DFT results

compound	space group	case	functional	cell volume per atom [Å³ per atom]	experimental value
LiMnWCl6	R3	-	r²SCAN+U	23	-
Na2CrO3	C2/m	-	r²SCAN+U	10	-
Rh6BeP4	P-43m	-	r2SCAN	15	-
NaMn2F6	C2/m	-	PBE	14	-
xenotime-type DyAsO4	-	-	r2SCAN	13	volume 13.10 Å³/atom (diffraction)
AlP3O9	Pnma	-	r²SCAN+rVV10	15	AlP3O9 (P21/c): volume 13.98 Å³/atom (296 K, diffraction)
BaRe2C2	I4/mmm	-	r2SCAN	18	-
BaSnTeO6	P312	-	PBE	16	-
Zr5As3	P63/mcm	-	r2SCAN	20	-
LiOH·3H2O	P1	-	r²SCAN+rVV10	7	-
ordered MgGe0.5Si0.5As2	I-4	-	HSEsol	24	-
CsLi2LaAs2	P-3m1	-	r2SCAN	27	-
NpIrSi	Pnma	-	PBE	18	-
Cs2CdSn	Cmcm	-	r2SCAN	47	-
C2N2Cl4	P21/c	-	r²SCAN+rVV10	19	-
ordered Rb0.25K0.75Br	Pm-3m	-	r2SCAN	38	-
Chevrel phase LiMo6Se8	R-3	-	r2SCAN	21	-
Ta2NbS6	P-31m	-	r²SCAN+rVV10	19	-
TlPb2Ta3O10	Amm2	-	r2SCAN	15	-
ordered SrSe0.25S0.75	Pm-3m	-	HSE06	28	-
URh2Ge2	P4/nmm	no spin	r2SCAN	17	-
Al2HfSe4	P3m1	-	r2SCAN	27	-
KNaPd	P63/mmc	-	r2SCAN	27	-
Cs2LiBiBr6	Fm-3m	-	HSEsol	34	-